DFT results

| Crystal | Space group | Case | Theory | Remark | Result | observed |
|---|---|---|---|---|---|---|
| hawleyite (cadmium(II) sulfide) | - | - | PBE+D4 | - | calculated lowest direct bandgap 1.043 eV | band gap 2.48 eV (cubic) |
| TiFeCoPt | P4mm | +1% uniaxial strain along [110] | PET-OMat-S (machine-learned potential) | - | energy relative to the unstrained structure 0.813 meV atom⁻¹; uniaxial stress σ (positive in tension) 2.018 GPa | - |
| NiTi2ZrSi4 | Pm | - | PBE | - | E_form -0.6 eV per atom | - |
| Nb3Hf3C4 | P3m1 | - | r²SCAN | - | ρ_calc 10.12 g/cc; average nearest-neighbor distance ⟨d_NN⟩ 2.207 angstrom; lattice parameter a 3.216 angstrom; cell parameter along the c axis 15.79 angstrom; mean bond length between the Nb site and its 3 nearest neighbours 2.170 angstrom | - |
| InScN2 | Pmmn | - | PBE | - | lowest q = 0 optical phonon frequency ν_opt (minus sign if imaginary) 106.8 cm⁻¹ | - |
| Ba2HgMgO4 | P4/mmm | - | PBEsol | - | ρ_calc 6.404 g/cc; average nearest-neighbor distance ⟨d_NN⟩ 2.172 angstrom; lattice parameter a 4.038 angstrom; cell parameter along the c axis 8.959 angstrom; mean bond length between the Mg site and its 4 nearest neighbours 2.019 angstrom | - |
| Al2Ga4P3Sb3 | P-4m2 | - | PBE | - | calculated E_g 0.3 eV | - |
| MgNa2SiO4 | C222_1 | - | HSE06@PBE | - | calculated E_g 5.5 eV | - |
| CaLaFe2O6 | Fm-3m | - | MACE-MPA-0 (machine-learned potential) | without LO-TO splitting | highest phonon wavenumber at q = 0 (without LO–TO splitting) 487 cm⁻¹ | - |
| Nb2HfFeO8 | P2 | - | PBE+U | - | calculated band gap on the k-point mesh, which may exceed the true gap (0 if below 0.1 eV) 2.30 eV | - |
| Zn3Ag | P-6m2 | (0001) in-plane biaxial strain of +2.4% | PBE | - | cell volume per atom 16 Å³/atom | - |
| Ti3Hf2C5 | R-3m | (0001) in-plane biaxial strain of -0.5% | PBE | - | cell volume per atom 11 Å³/atom | - |
| GaInS2 | P-3m1 | - | PET-OMAD-S+D3(BJ) (machine-learned potential) | - | G_Hill 20.78 GPa; E_VRH 52.93 GPa; second-order elastic constant C11 92.81 GPa; second-order elastic constant C12 32.39 GPa; second-order elastic constant C13 16.40 GPa; second-order elastic constant C33 53.13 GPa | - |
| B2 FeCo | - | - | PBEsol | - | lattice parameter a 2.810 angstrom; ρ_calc 8.590 g/cc; average nearest-neighbor distance ⟨d_NN⟩ 2.433 angstrom; minimum distance from Co to its nearest neighbors 2.433 angstrom; distance from cobalt to the furthest atom in its first coordination sphere 2.433 angstrom | a = 2.855 Å (CsCl type (B2)), density 8.2 g/cm³ (wairauite) |
| CoTiSi | Pnma | +1.5% [010] uniaxial strain | PBE | - | lattice parameter a 6.096 angstrom; b-axis lattice constant 3.768 angstrom; cell parameter along the c axis 6.866 angstrom; ρ_calc 5.680 g/cc; average nearest-neighbor distance ⟨d_NN⟩ 2.408 angstrom; minimum distance from Si to its nearest neighbors 2.298 angstrom | CoTiSi (Pnma): a = 6.1 Å (powder, Guinier X-ray diffraction, on the paper's own axes) |
| lanthanum vanadium trioxide | Pm-3m | - | TPSS | not the ground state | electronic density of states near the Fermi level (within about 0.2 eV) 0.629 states/eV per atom; DOS spin polarization near E_F 88.49 % | - |